Formula	Symmetry	System	experimental value	Functional	Remark	Computed smallest valence-to-conduction band gap at the same k-point [eV]
MgIn2SnN4	I-42m	fixed MgGa2SnN4 cell	-	HSE12s	-	2.139
Na2BaSiTe4	I-42m	fixed Na2BaSiSe4 cell	-	HISS	-	1.686
VNO2F6	Cmmm	under an applied pressure of 4 GPa	-	r²SCAN+D3(BJ)-ATM	-	3.543
baddeleyite-type HfO2	-	-	smallest direct gap 5.61 eV (monoclinic, powder, 300 K, diffuse reflectance)	RS-DDH	-	6.193
ZnPbP2	I-42d	-	-	DFT (r2SCAN)	doubtful: the gap is so narrow that the bands may be crossed or inverted	0.097
ScGa2AlN4	Cmmm	+1% equibiaxial strain in (010)	-	GW (G0W0 from r²SCAN)	-	1.555
rhombohedral WS2	-	+3% equibiaxial strain in (0001)	unstrained WS2 (3R, R3m): smallest direct gap 2.06 eV (77 K, A exciton transition energy, exciton binding not added)	HSE12s	-	1.787
RbO2Cl	Cmcm	-1% equibiaxial strain in (001)	-	hybrid DFT (HSE06)	-	4.743
SrPbF6	R-3	-	-	LDA (VWN)	-	3.746
1T-HfSe2	P-3m1	-	smallest direct gap 2.02 eV (1T, reflectivity)	HSE06+D3(BJ)	-	2.243
MgGa2Se4	I-42m	fixed MgAl2Se4 cell	unstrained MgGa2Se4 (defect chalcopyrite-like, tetragonal, I-4): band gap 2.96 eV (powder, 300 K, UV-Vis-NIR diffuse reflectance)	DFT (PBEsol)	-	1.145
Zr2SnS5Se	P3m1	under an applied pressure of 1 GPa	-	DFT (LDA)	-	0.975